Simulation summary

HSE06 predicts that cubic Ag4CaSb [No. 216] has a volume per atom of 21.4 Å3/atom. GGA-PBEsol gives monoclinic Y6AsBi2Sb3 [No. 5] a volume per atom of 28.3 Å3/atom. GGA-PBEsol gives monoclinic Ru2Y3Ge4 [No. 12] a volume per atom of 19.2 Å3/atom. HSE06 gives tetragonal Zr8Si [No. 139] a volume per atom of 21.7 Å3/atom. SOGGA11 predicts that TaVCo [Ima2] has a volume per atom of 14.7 Å3/atom. PET-OMat-S (machine-learned potential) predicts that cubic BaFeO3 [Pm-3m] has a volume per atom of 13.1 Å3/atom. In experiments on BaFeO3 (R3m), the volume is 13.08 Å³/atom (293 K, diffraction). r²SCAN gives cubic Ga8AsN7 [No. 225] a volume per atom of 10.6 Å3/atom. r²SCAN predicts that Ca4Zn4AsP3H4 [Cm] has a volume per atom of 17.0 Å3/atom. MACE-MPA-0 (machine-learned potential) gives orthorhombic Ni4Yb2AsP3 [No. 38] a volume per atom of 14.6 Å3/atom. SOGGA gives Cs2CeI5Br [Cm] a volume per atom of 42.7 Å3/atom. PET-OMat-S (machine-learned potential) gives tetragonal Al4AuCuCo4Ir2Mn4 [No. 121] a volume per atom of 13.0 Å3/atom. r²SCAN predicts that tetragonal Fe5V4Nb [No. 123] (remark: doubtful) has a volume per atom of 13.1 Å3/atom. r2SCAN+D3(BJ) predicts that MoNbSe4 [Pmma] has a volume per atom of 21.2 Å3/atom. r2SCAN+D3(BJ) predicts that orthorhombic H2HgNCl [No. 51] has a volume per atom of 15.0 Å3/atom. HSE06 gives monoclinic Hg2Zn2S3Se [No. 6] a volume per atom of 23.5 Å3/atom. PET-OMat-S (machine-learned potential) predicts that monoclinic Ni6Fe5Mn [No. 12] has a volume per atom of 11.3 Å3/atom. PET-OMAD-S (machine-learned potential) gives Nb4Cu8Al3Ga [I4/mmm] a volume per atom of 13.6 Å3/atom. PET-OMat-S (machine-learned potential) gives orthorhombic PdNi5CoSb [No. 24] a volume per atom of 12.5 Å3/atom. r²SCAN gives tetragonal NiPt2Mg [No. 139] a volume per atom of 14.2 Å3/atom. GGA-PBEsol predicts that tetragonal NiCo2Fe [No. 99] has a volume per atom of 10.6 Å3/atom. HSE06 gives orthorhombic Al4GaN5 [No. 71] a volume per atom of 8.4 Å3/atom. HSEsol predicts that La8P4Se3 [C2/m] has a volume per atom of 28.6 Å3/atom. MACE-MPA-0 (machine-learned potential) gives VCo8 [I4/mmm] a volume per atom of 11.0 Å3/atom. PET-MAD-S 1.6 (machine-learned potential) predicts that monoclinic Al2InNAs2 [No. 8] has a volume per atom of 19.3 Å3/atom.